{"formula": "ScIn2S4", "sg": "Imma", "case": "neutral S monovacancy (V_S) (next to 2 In and 2 Sc), 28-atom cell", "xc": "r²SCAN", "electronic DOS in a window of about ±0.4 eV centered on the Fermi energy [states/eV per atom]": 0.307}
{"formula": "NiCu7", "sg": "P2/m", "case": "neutral Ni monovacancy (V_Ni), 32-atom cell, Ni-rich", "xc": "vdW-DF-C09", "remark": "doubtful: it includes the strain energy of another functional's geometry", "formation energy [eV]": 1.71}
{"formula": "Ti2CoIn", "sg": "C2/m", "case": "(100) face, 12.3 Å film", "xc": "LDA", "remark": "doubtful: it includes the strain energy of another functional's geometry", "surface energy [J/m²]": 1.89}
{"formula": "GaS", "sg": "R-3m", "xc": "HISS", "calculated largest spacing between adjacent energy levels near the Fermi level [eV]": 2.719, "calculated HOMO-LUMO gap [eV]": 2.719, "lab value": "GaS (3-layer polytype, R-3m): band gap 2.55 eV (film, room-temperature photoluminescence)"}
{"formula": "HfTaSe", "sg": "P4/nmm", "case": "Mo substituting for Ta, 1 in 8", "xc": "r2SCAN+D3(BJ)", "ΔE_sub [eV]": -0.04}
{"formula": "CdZn5S6", "sg": "R3", "case": "Cl substituting for S (site 4 of 4), 1 in 12", "xc": "r²SCAN", "remark": "doubtful", "c [Å]": 19.06}
{"formula": "HfIrCuAl", "sg": "F-43m", "case": "substitutional Zr on the Hf site (Zr_Hf), 1 in 8", "xc": "PET-OMAD-S (machine-learned potential)", "ΔE_sub [eV]": 0.05}
{"formula": "Y2IrSi2", "sg": "C2/m", "case": "Ni substituting for Si (next to 1 Ir, 1 Si and 7 Y), 1 in 12", "xc": "r²SCAN", "lattice constant a [Å]": 10.65, "lattice parameter b [Å]": 4.187, "c [Å]": 10.05, "mean dopant–neighbour distance over the 9 closest atoms [Å]": 2.859, "atomic volume change ΔΩ/Ω_0 [%]": 0.083}